Sn₂TiSe₄Te₂ [C2/m]
functional: rVV10
lattice parameter a: 13.49 Å
lattice parameter b: 3.837 Å
cell length c: 10.21 Å
mass per unit volume: 5.493 g/cm3
mean nearest-neighbor separation: 2.674 Å
∠(a, c) of the conventional cell: 101.5 degrees

Ti₆PdSb₂ [P6̄2m]
functional: DFT (LDA)
mean density of states in a window of roughly ±0.2 eV centred on EF: 0.859 states/eV per atom

Mo3Nb [Cmcm], on the lattice of Ta3Nb
functional: DFT-PBEsol
mean density of states in a window of roughly ±0.2 eV centred on EF: 0.517 states/eV per atom

KAuSe [Cmcm]
functional: DFT-HSE06
mass per unit volume: 5.519 g/cm3
mean nearest-neighbor separation: 2.734 Å
lattice parameter a: 6.582 Å
lattice parameter b: 8.139 Å
average distance from the K site to its 13 nearest neighbors: 3.735 Å
expt.: a = 6.494, b = 8.107, c = 6.672 Å (diffraction, on the paper's own axes)

TiNb2Ru3 [P4/mmm]
functional: optB88-vdW
mean density of states in a window of roughly ±0.2 eV centred on EF: 1.009 states/eV per atom

Sn₂Sb₃As₃ [Fmm2]
functional: BEEF-vdW
average volume per atom: 28.5 Å3/atom

BaAl₂ZrO₆ [P3̄m1]
functional: DFT-PBEsol
hole effective mass (harmonic mean over directions): 1.360 m₀
Hill shear modulus: 52.15 GPa
Hill-averaged Young's modulus: 140.1 GPa
C11: 171.8 GPa
C12: 105.5 GPa

ZrTaSi [I4/mmm]
functional: DFT-PBEsol
mean density of states in a window of roughly ±0.2 eV centred on EF: 0.498 states/eV per atom
Hill shear modulus: 66.22 GPa
Hill-averaged Young's modulus: 175.3 GPa
C11: 212.9 GPa
C12: 190.8 GPa
C13: 85.47 GPa

KIrS2 [R3m], +1.5% uniaxial strain along [0001]
functional: PBEsol+SOC
remark: without LO-TO splitting
ω_max(Γ): 340 cm^-1

BaIrAsO₆ [P312]
functional: DFT-PBEsol
wavenumber of the lowest-lying optical phonon at the Brillouin zone centre (negative if imaginary): 86.71 cm^-1

SnSi₃ [Cm]
functional: PET-MAD-S 1.6 (machine-learned potential)
average volume per atom: 23.4 Å3/atom

In2Ga3P4Sb [R3m], -0.8% biaxial strain in the (0001) plane
functional: optB88-vdW
computed Eg: 0.00 eV

WRu3Si4 [R3], +2.25% shear strain between [11-20] and [1-100]
functional: DFT-r2SCAN
mean density of states in a window of roughly ±0.2 eV centred on EF: 0.534 states/eV per atom
E_strained − E_unstrained: 2.616 meV atom⁻¹
τ: 2.754 GPa

ZrNbO₄F [P222₁]
functional: TM
remark: doubtful
CBM effective mass: 1.74 m₀

MgAs₂ [P2₁/m]
functional: DFT-r2SCAN
mass per unit volume: 4.400 g/cm3
mean nearest-neighbor separation: 2.577 Å
lattice parameter a: 4.282 Å
lattice parameter b: 3.829 Å
cell length c: 8.180 Å
∠(a, c) of the conventional cell: 101.5 degrees

CuHfP₂ [P4/nmm]
functional: MACE-MPA-0 (machine-learned potential)
wavenumber of the lowest-lying optical phonon at the Brillouin zone centre (negative if imaginary): 66.77 cm^-1

CsLiCdS₂ [P3m1]
functional: PET-MAD-S 1.6 (machine-learned potential)
C44: 21.39 GPa
isotropic Poisson ratio (VRH): 0.262
polycrystalline longitudinal elastic wave velocity vl: 3.890 km s⁻¹
polycrystalline transverse sound velocity: 2.210 km s⁻¹
elastic-constant Debye temperature TD: 246.5 K

WVTe₄ [R3m]
functional: TM
maximum local spin moment: 0.974 μB

Sc₂InYN₄ [P2/m]
functional: DFT-PBEsol
remark: doubtful
direction-averaged lattice contribution to the thermal conductivity at 300 K: 9.528 W m⁻¹ K⁻¹
lattice thermal conductivity (κxx + κyy + κzz)/3 at 300 K with one isotope per element: 9.532 W m⁻¹ K⁻¹

delafossite copper aluminum oxide [R3̄m]
functional: DFT-r2SCAN
average volume per atom: 9.9 Å3/atom
expt.: volume 10.04 Å³/atom (diffraction)

Mg₃Zr₂TiN₆ [C2/m]
functional: PET-OMAD-S (machine-learned potential)
Hill shear modulus: 133.3 GPa
Hill-averaged Young's modulus: 324.7 GPa
highest Gamma-point phonon wavenumber of the calculated cell: 675.3 cm^-1
MgTiN₂–MgZrN₂ mixing energy (R3̄m endmembers as reference): 22.11 meV atom⁻¹
isotropic Poisson ratio (VRH): 0.218
polycrystalline longitudinal elastic wave velocity vl: 8.625 km s⁻¹

MgZn₂O₃ [Immm]
functional: DFT-r2SCAN
average volume per atom: 10.6 Å3/atom

Zn₇S₄Te₃ [R3m]
functional: DFT (LDA)
remark: doubtful: the gap is so narrow that the bands may be crossed or inverted
computed direct band gap: 0.036 eV

ZrNbAs [I4/mmm]
functional: DFT-PBEsol
average volume per atom: 18.0 Å3/atom